{"formula": "Cu2InAlO4", "sg": "P-3m1", "case": "+3% biaxial strain in the (10-10) plane, other dimensions held", "xc": "DFT (PBEsol)", "calculated Eg [eV]": 0.43}
{"formula": "BaSrTi2O6", "sg": "Cm", "case": "+4.5% biaxial strain in the (001) plane", "xc": "r2SCAN meta-GGA", "remark": "without LO-TO splitting", "ω_max(Γ) [cm⁻¹]": 749}
{"formula": "orthorhombic Ba2TiSnO6", "sg": "#25", "xc": "DFT (PBEsol)", "E_f [eV per atom]": -2.74}
{"formula": "hexagonal CaMgGeSe3", "sg": "#174", "xc": "DFT (PBE)", "remark": "without LO-TO splitting", "ω_max(Γ) [cm⁻¹]": 205}
{"formula": "monoclinic HfZr2TiSi4", "sg": "#6", "case": "(001)-plane biaxial strain: -3%, cell clamped out of plane", "xc": "r2SCAN meta-GGA", "ΔE vs. the undeformed cell [meV/atom]": 38.08, "mean in-plane normal stress in the tension-positive convention [GPa]": -12.90}
{"formula": "cubic STO", "case": "ε = -3% along [001], all other strain components zero", "xc": "optB88-vdW", "calculated Eg [eV]": 1.83, "expt.": "unstrained SrTiO3 (Pm-3m): band gap = 3.2 eV (bulk)"}
{"formula": "monoclinic HfZr3TiN5", "sg": "#8", "xc": "rVV10", "remark": "doubtful: it includes the strain energy of another functional's geometry", "E_f [eV per atom]": -1.75}
{"formula": "orthorhombic SnCP2H5I3", "sg": "#38", "xc": "LAK", "me* [m_e]": 0.33}
{"formula": "monoclinic TaNb3Te8", "sg": "#10", "xc": "PBE+D3(BJ)", "crystal density [g/cm³]": 7.989, "mean NN distance [angstrom]": 2.789, "lattice parameter a [angstrom]": 6.239, "unit-cell parameter b [angstrom]": 3.596, "c [angstrom]": 13.86, "β angle of the conventional unit cell [°]": 98.41}
{"formula": "NaAlSi2O6 jadeite", "case": "biaxially strained by +0.75% in the (001) plane", "xc": "r2SCAN meta-GGA", "hole effective mass (harmonic mean over directions) [m_e]": 2.548, "ΔE vs. the undeformed cell [meV/atom]": 0.914, "mean in-plane normal stress in the tension-positive convention [GPa]": 2.039}
{"formula": "trigonal Mg5ZnTe6", "sg": "#157", "xc": "DFT (PBE)", "calculated direct band gap [eV]": 2.306}
{"formula": "1T-palladium ditelluride", "case": "pressurized to 6 GPa", "xc": "DFT (PBEsol)", "volume per atom [Å3/atom]": 22.7, "expt.": "PdTe2 (P-3m1) at ambient pressure: volume = 23.90 Å³/atom (113 K, diffraction)"}
{"formula": "La2Ag4CaCd", "sg": "P4/mmm", "xc": "MACE-MPA-0 (machine-learned potential)", "Hill shear modulus [GPa]": 14.21, "Hill-averaged Young's modulus [GPa]": 38.80, "elastic stiffness c11 [GPa]": 70.51, "elastic stiffness c12 [GPa]": 35.14, "elastic stiffness c13 [GPa]": 38.08, "elastic stiffness c33 [GPa]": 67.65}
{"formula": "monoclinic zirconium(IV) chloride", "sg": "#13", "case": "pressurized to 3 GPa", "xc": "PBE+D3(BJ)", "me* [m_e]": 1.67}
{"formula": "orthorhombic tridymite (SiO2)", "sg": "C2221", "xc": "DFT (PBEsol)", "calculated direct band gap [eV]": 5.597, "expt.": "SiO2 (P42/mnm): optical gap = 8.75 eV (single crystal, 290 K, optical absorption threshold)"}
{"formula": "tetragonal HfNb5CN5", "sg": "#99", "xc": "PET-OMat-S (machine-learned potential)", "remark": "without LO-TO splitting", "ω_max(Γ) [cm⁻¹]": 674}